Simulation summary

According to DFT-r2SCAN, As substituting for S (next to 1 Ge and 2 Sn) in SnGeS3Se (space group C2/m) (1 in 12) has a length of lattice vector a of 12.60 Å, a lattice parameter b of 7.063 Å, a lattice constant c of 7.498 Å, a mean distance between the dopant and its 3 nearest neighbours of 2.631 Å and a per-atom volume change ΔV/V0 of 1.082 %.
At the DFT-PBE level, Hf3Pb3N8 (space group Imm2, #44) shows a length of lattice vector a of 6.583 Å, a lattice parameter b of 6.585 Å and a lattice constant c of 9.531 Å.
According to r²SCAN+D3(BJ), PtSnS2Se2 (space group P2/m, #10) has a length of lattice vector a of 5.747 Å, a lattice parameter b of 3.699 Å and a lattice constant c of 6.362 Å.
According to DFT-PBE, W substituting for Ta (next to 6 C) in TaMoCN (space group P3m1) (1 in 8) has a length of lattice vector a of 2.939 Å, a lattice constant c of 11.48 Å, a mean distance between the dopant and its 6 nearest neighbours of 2.241 Å and a per-atom volume change ΔV/V0 of -0.607 %.
According to DFT-PBE, ordered Sn0.2Ge0.1Si0.7 (space group Cm, #8) has a length of lattice vector a of 20.96 Å, a lattice parameter b of 4.043 Å, a lattice constant c of 5.737 Å and a β (conventional cell) of 105.8 °.
At the DFT-PBEsol level, a Li atom occupying a Ni lattice site in NiO (space group R-3m, #166) (1 out of 14) shows a length of lattice vector a of 2.909 Å, a lattice constant c of 7.092 Å, a mean distance between the dopant and its 6 nearest neighbours of 2.132 Å and a per-atom volume change ΔV/V0 of -0.924 %.
According to r²SCAN+D3(BJ), Br substituting for Se in SnWS3Se (space group P3m1) (1 in 4) has a length of lattice vector a of 3.418 Å, a lattice constant c of 12.40 Å, a mean distance between the dopant and its 3 nearest neighbours of 2.638 Å and a per-atom volume change ΔV/V0 of 0.872 %.
According to DFT-PBE, FeNbO4 (space group Cmmm) has a length of lattice vector a of 6.577 Å, a lattice parameter b of 6.759 Å and a lattice constant c of 3.062 Å.
In the lab, WTe2 (Pmn21) shows a = 3.496, b = 6.282, c = 14.073 Å (orthorhombic Td, earlier experimental lattice parameter, on the paper's own axes) and a density of 9.43 g/cm³ (orthorhombic, 298 K). At the PBE+D3(BJ) level, WTe2 (space group Pmn21) shows a length of lattice vector a of 3.477 Å, a lattice parameter b of 6.255 Å, a lattice constant c of 13.57 Å, a calculated density of 9.880 g/cm³, a mean NN distance of 2.741 Å and an avg. interlayer spacing of 6.786 Å.
According to DFT-PBEsol, InSc2N3 (space group P-3m1, #164) has a length of lattice vector a of 3.222 Å and a lattice constant c of 15.56 Å.
According to DFT-PBE, AlGa2In3As6 (space group Cm, #8) has a length of lattice vector a of 15.63 Å, a lattice parameter b of 4.202 Å and a lattice constant c of 10.06 Å.
At the DFT-PBEsol level, ordered Cd0.5Mg0.5Te (space group P-4m2, #115) shows a length of lattice vector a of 4.569 Å, a lattice constant c of 6.431 Å, a calculated density of 4.847 g/cm³, a mean NN distance of 2.789 Å and a Mg–neighbour distance averaged over the 4 closest atoms of 2.784 Å.
At the DFT-PBE level, a sheet of Sc4S3Se3 shows a length of lattice vector a of 3.807 Å, a lattice parameter b of 6.595 Å and a vertical distance between the top and bottom atoms of 6.325 Å.
According to DFT-r2SCAN, ordered ThSi0.5Ge0.5 (space group Pmc2_1, #26) has a length of lattice vector a of 4.275 Å, a lattice parameter b of 5.944 Å, a lattice constant c of 7.917 Å, a calculated density of 9.323 g/cm³, a mean NN distance of 2.938 Å and a minimum atomic pair distance r_min of 2.815 Å.
At the DFT-PBEsol level, ordered Ta0.5Nb0.5Al3 (space group C2/m, #12) shows a length of lattice vector a of 14.30 Å, a lattice parameter b of 3.826 Å, a lattice constant c of 9.354 Å and a β (conventional cell) of 102.5 °.
According to DFT-r2SCAN, ZnCdGaAl3O8 (space group R3m) has a length of lattice vector a of 5.835 Å and a lattice constant c of 14.53 Å.
In experiments on Mg3TeO6 (R-3), a = 8.597, c = 10.316 Å (rhombohedral Mg3TeO6 type, X-ray diffraction) and the density is 4.45 g/cm³ (single crystal, X-ray density, X-ray diffraction). According to DFT-PBEsol, Mg3TeO6 (space group R-3, #148) has a length of lattice vector a of 8.618 Å, a lattice constant c of 10.37 Å, a calculated density of 4.432 g/cm³, a mean NN distance of 1.960 Å and a Te–neighbour distance averaged over the 6 closest atoms of 1.931 Å.
In experiments on AlNaGe (P4/nmm), a = 4.163, c = 7.415 Å (anti-PbFCl type, tetragonal, XRD). At the DFT-PBE level, AlNaGe (space group P4/nmm, #129) shows a length of lattice vector a of 4.191 Å, a lattice constant c of 7.447 Å, a calculated density of 3.114 g/cm³, a mean NN distance of 2.811 Å and a minimum atomic pair distance r_min of 2.640 Å.
At the DFT-PBE level, SiC (space group I-4m2, #119) ((001) biaxial strain, ε∥ = +0.5%) shows a length of lattice vector a of 3.112 Å and a lattice constant c of 4.380 Å.
At the PBE+D3(BJ) level, an As atom occupying a Se lattice site (site 1 of 2) in ordered In0.75Ga0.25Se0.5S0.5 (space group R3m, #160) (1 out of 8) shows a length of lattice vector a of 3.885 Å, a lattice constant c of 48.08 Å, a mean distance between the dopant and its 3 nearest neighbours of 2.618 Å and a per-atom volume change ΔV/V0 of -0.800 %.
At the DFT-PBE level, a Li atom occupying a Cd lattice site in CdS (space group I-4m2, #119) (biaxial ε∥ = +2% on (001), doping level 1/16) shows a length of lattice vector a of 4.275 Å, a lattice constant c of 5.683 Å, a mean distance between the dopant and its 4 nearest neighbours of 2.484 Å and a per-atom volume change ΔV/V0 of -1.267 %.
According to DFT-r2SCAN, Pb substituting for Sb in IrSb3 (space group Im-3) (1 in 24) has a length of lattice vector a of 9.346 Å, a mean distance between the dopant and its 4 nearest neighbours of 2.850 Å and a per-atom volume change ΔV/V0 of 0.611 %.
At the DFT-PBEsol level, a Bi atom occupying a Hf lattice site in ordered Hf0.5Zr0.5O2 (space group P-4m2, #115) (25% Bi-doped) shows a length of lattice vector a of 3.610 Å, a lattice constant c of 5.242 Å, a mean distance between the dopant and its 4 nearest neighbours of 2.210 Å and a per-atom volume change ΔV/V0 of 3.321 %.
According to DFT-PBE, ordered Zn0.5Hg0.5S0.5Te0.5 (space group P3m1, #156) has a length of lattice vector a of 4.308 Å, a lattice constant c of 7.016 Å, a calculated density of 6.267 g/cm³, a mean NN distance of 2.498 Å and a Te–neighbour distance averaged over the 4 closest atoms of 2.705 Å.
At the DFT-r2SCAN level, ordered Sn0.2Si0.3Ge0.5 (space group Cm, #8) shows a length of lattice vector a of 7.061 Å, a lattice parameter b of 4.091 Å and a lattice constant c of 16.86 Å.
At the PBE+D3(BJ) level, a Sb atom occupying a Pb lattice site (site 1 of 5) in Pb5Zn3O8 (space group P4mm, #99) (1 out of 10) shows a length of lattice vector a of 4.018 Å, a lattice constant c of 18.10 Å, a mean distance between the dopant and its 4 nearest neighbours of 2.116 Å and a per-atom volume change ΔV/V0 of 0.093 %.
At the DFT-r2SCAN level, ordered Sn0.5Si0.5O2 (space group P321, #150) (remark: doubtful) shows a length of lattice vector a of 5.299 Å.
According to DFT-PBE, a Mg atom occupying a Cu lattice site in Cu3InO2 (space group R-3m, #166) (1 out of 12) has a length of lattice vector a of 6.000 Å, a lattice constant c of 9.747 Å, a mean distance between the dopant and its 2 nearest neighbours of 1.922 Å and a per-atom volume change ΔV/V0 of 1.011 %.
According to DFT-PBEsol, a (110)-oriented film of AlP (around 10 Å in thickness) has a length of lattice vector a of 3.867 Å, a lattice parameter b of 5.469 Å, a mean NN distance of 2.345 Å and a vertical distance between the top and bottom atoms of 8.121 Å.
According to DFT-r2SCAN, Ti2CN (space group R-3m, #166) has a length of lattice vector a of 3.023 Å and a lattice constant c of 14.86 Å.
According to DFT-PBE, F substituting for O (4-fold site) in Ba2LaNbO6 (space group C2/m) (16.7% F) has a length of lattice vector a of 10.59 Å, a lattice parameter b of 6.375 Å, a lattice constant c of 6.180 Å, an average nearest-neighbor distance at the doped site of 2.360 Å and a per-atom volume change ΔV/V0 of 2.922 %.
At the DFT-r2SCAN level, Hf2SiAs3 (space group P-4m2, #115) shows a length of lattice vector a of 3.643 Å and a lattice constant c of 8.160 Å.